{"compound": "Sr₂AsBr", "space_group": "R3̄m, rhombohedral", "system": "lattice fixed to that of Sr₂AsCl", "method": "r2SCAN meta-GGA", "bulk modulus [GPa]": 39}
{"compound": "Pt₅Mn", "space_group": "Cmmm, orthorhombic", "method": "mBEEF", "remark": "doubtful: it includes the strain energy of another functional's geometry", "ΔH_f [eV per atom]": -0.4}
{"compound": "Pt₂USi₂", "space_group": "I4/mmm, tetragonal", "method": "DFT-LDA", "magnetic moment [μ_B/atom]": 0.0}
{"compound": "Al₃NiCuIrSc₃", "space_group": "P6̄2m, hexagonal", "system": "lattice fixed to that of Y₃IrCuNiAl₃", "method": "r2SCAN meta-GGA", "density of states within about 0.4 eV of the Fermi energy [states/eV per atom]": 0.778}
{"compound": "CdIr₃V₂", "space_group": "P4/mmm, tetragonal", "method": "r2SCAN meta-GGA", "density of states within about 0.2 eV of the Fermi energy [states/eV per atom]": 0.921}
{"compound": "Li₅PS", "space_group": "P4/mmm, tetragonal", "method": "vdW-DF3-opt2", "conduction-band effective mass [m_0]": 0.51}
{"compound": "cubic BaTiO3", "space_group": "Pm-3m", "system": "at 16 GPa", "method": "r2SCAN meta-GGA", "remark": "doubtful", "m_h* (harmonic average over directions) [m_0]": 1.131}
{"compound": "Zn₂RbI₅", "space_group": "C2, monoclinic", "method": "DFT-LDA", "m_h* (harmonic average over directions) [m_0]": 0.980}
{"compound": "Na2TaVS4", "space_group": "P-62m", "method": "HSE06 hybrid DFT", "remark": "doubtful: two programs disagree under PBEsol", "median optical transition energy [eV]": 4.063}
{"compound": "Ni₆PdMn₂", "space_group": "C2/m, monoclinic", "method": "MS1", "remark": "doubtful: it includes the strain energy of another functional's geometry", "ΔH_f [eV per atom]": -0.1}
{"compound": "NiPt₂Pd₃Fe₂", "space_group": "Amm2, orthorhombic", "system": "-1.5% axial strain in the [010] direction", "method": "SOGGA", "calculated band gap [eV]": 0.0}
{"compound": "C₁₆H₁₁ClO", "space_group": "P1, triclinic", "system": "biaxially strained by +0.5% in the (001) plane", "method": "r2SCAN+D3(BJ)-ATM", "calculated band gap [eV]": 2.4}
{"compound": "NbHfSrKO₆", "space_group": "F4̄3m, cubic", "method": "SCAN", "ΔH_f [eV per atom]": -3.3}
{"compound": "Ba3HfTi2O9", "space_group": "Amm2", "system": "-0.75% biaxial strain in the (010) plane", "method": "HSE06 hybrid DFT", "calculated min. direct gap [eV]": 4.209}
{"compound": "CdH₁₂TeO₉", "space_group": "R3, rhombohedral", "method": "DFT (PBEsol)", "C33 [GPa]": 56.90, "C44 [GPa]": 11.10, "VRH Poisson's ratio": 0.324, "longitudinal acoustic velocity (polycrystalline average) [km/s]": 4.395, "shear sound speed (polycrystalline) [km/s]": 2.244, "Debye temperature from elastic constants [K]": 358.2}
{"compound": "PbRhZrLi", "space_group": "F4̄3m, cubic", "method": "HSE06 hybrid DFT", "VRH Poisson's ratio": 0.293, "longitudinal acoustic velocity (polycrystalline average) [km/s]": 4.632, "shear sound speed (polycrystalline) [km/s]": 2.507, "Debye temperature from elastic constants [K]": 323.3}
{"compound": "Al₄In₂LuY", "space_group": "P4/mmm, tetragonal", "method": "DFT (PBEsol)", "C33 [GPa]": 147.2, "C44 [GPa]": 57.70, "VRH Poisson's ratio": 0.199, "longitudinal acoustic velocity (polycrystalline average) [km/s]": 4.896, "shear sound speed (polycrystalline) [km/s]": 3.002, "Debye temperature from elastic constants [K]": 363.6}
{"compound": "TiZrS₄", "space_group": "P2/m, monoclinic", "system": "biaxially strained by -1.5% in the (100) plane", "method": "optB88-vdW", "atomic volume [Å3/atom]": 21}
{"compound": "Be₂BO₃H", "space_group": "R3̄c, rhombohedral", "system": "biaxially strained by -3% in the (0001) plane", "method": "mTASK", "calculated min. direct gap [eV]": 10.27}
{"compound": "AlZnHf₂", "space_group": "Amm2, orthorhombic", "method": "DFT (PBEsol)", "calculated band gap [eV]": 0.0}
{"compound": "Y₂S₂Se", "space_group": "Immm, orthorhombic", "system": "lattice fixed to that of Bi₂S₂Se", "method": "TASK", "calculated band gap [eV]": 3.3}
{"compound": "Zn₄FeSc₂Ge₂", "space_group": "I4/mmm, tetragonal", "system": "spins antiparallel between neighbouring (110) planes", "method": "r2SCAN meta-GGA", "crystallographic density D_x [g/cc]": 6.029, "mean nearest-neighbour distance [Å]": 2.599}
{"compound": "SbSeBr", "space_group": "P63mc", "method": "r2SCAN+D3(BJ)", "shear modulus (VRH average) [GPa]": 13.05, "Young's modulus E in the Hill approximation [GPa]": 33.17, "C11 [GPa]": 59.57, "C12 [GPa]": 23.37, "C13 [GPa]": 11.26}
{"compound": "SnCrSrBaO₆", "space_group": "F4̄3m, cubic", "system": "biaxially strained by +1.5% in the (001) plane", "method": "r2SCAN meta-GGA", "calculated band gap [eV]": 0.0}
{"compound": "cubic BaZrO3", "space_group": "Pm-3m", "method": "DFT-LDA", "average high-frequency dielectric constant": 4.922, "zero-frequency electronic refractive index (directional average)": 2.219, "optical birefringence (extraordinary minus ordinary)": 0.000, "experiment": "electronic permittivity 4"}
{"compound": "Al4SiC4", "space_group": "P63mc", "system": "+2% uniaxial strain along [0001], other dimensions held", "method": "r2SCANh", "calculated band gap [eV]": 2.0, "experiment": "unstrained Al4SiC4 (hexagonal wurtzite-type Al4SiC4, P63mc): band gap 2.5 eV (phase modulated spectroscopic ellipsometry)"}
{"compound": "MgPtGa", "space_group": "P63/mmc", "method": "r2SCAN meta-GGA", "atomic volume [Å3/atom]": 16}
{"compound": "ScLuGe₂O₇", "space_group": "C2, monoclinic", "method": "r2SCAN meta-GGA", "average Lu-site bond length (6 nearest neighbors) [Å]": 2.247}
{"compound": "La₂P₄O₈BrCl", "space_group": "I4/mmm, tetragonal", "method": "MACE-MPA-0 (machine-learned potential)", "ΔH_f [eV per atom]": -1.5}
{"compound": "C₄H₅N₃O₂", "space_group": "P1, triclinic", "system": "6 GPa", "method": "HSE06+D3(BJ)", "calculated band gap [eV]": 3.0}
{"compound": "CuInSn2O6", "space_group": "R3", "method": "r2SCAN+rVV10", "density of states within about 0.2 eV of the Fermi energy [states/eV per atom]": 0.738}
{"compound": "CCl₂OS", "space_group": "P2₁/c, monoclinic", "method": "HSE06+D3(BJ)", "calculated band gap [eV]": 4.4}